When AgCu7O4 (space group C2/m) is calculated with PBE, the lattice parameter along the a axis is 6.404 Å, the c lattice constant is 8.906 Å, the density is 6.066 g cm⁻³, the avg. NN distance rNN is 1.889 Å and the conventional unit cell angle β is 96.92 degrees.

When CuBaP (space group #194) (uniaxial [0001] strain of +1%, laterally clamped) is calculated with vdW-DF, the computed energy band gap is 0.0 eV.

We ran HSE06@PBE on SnZnCdO4 (space group #26) and found that its computed energy band gap is 2.4 eV.

When MgGe2HfO5 (space group #156) is calculated with rVV10, the density is 5.150 g cm⁻³, the avg. NN distance rNN is 2.048 Å, the lattice parameter along the a axis is 3.252 Å, the c lattice constant is 15.07 Å and the average distance from the Hf site to its 6 nearest neighbors is 2.118 Å.

We ran LDA on Mg2VO4 (space group Fd-3m) (+3.6% shear strain between [001] and [110]) and found that its maximum spin magnetic moment on a single atom is 0.919 μ_B, its strain energy per atom is 3.629 meV per atom and its shearing stress is 3.308 GPa.

When Hf2ZrWC4 (space group C2/m) is calculated with PET-OMat-S (machine-learned potential) (remark: without LO-TO splitting), the highest optical phonon frequency at Γ is 686 cm^-1.

When tin carbide (space group #186) is calculated with PBEsol, the computed Eg (direct) is 0.870 eV.

When CaMg2Sb2 (space group P-3m1) is calculated with PBEsol, the B0 is 43 GPa.

We ran PBEsol on Ti2VCN2 (space group C2) (C2 order) and found that its E_form is -1.4 eV per atom.

We ran PBEsol on SnCu2Ag (space group #160) and found that its computed energy band gap is 0.0 eV.

We ran r²SCAN on CrLiS2 (space group #12) (+1.6% biaxial strain in (001), no Poisson relaxation) and found that its maximum spin magnetic moment on a single atom is 2.896 μ_B. Measurements on unstrained CrLiS2 (P-3m1) find an ordered moment of 2.26 μB (powder, for Cr, neutron diffraction).

When stannite GaZn2CuS4 is calculated with SCAN, the computed energy band gap is 1.8 eV.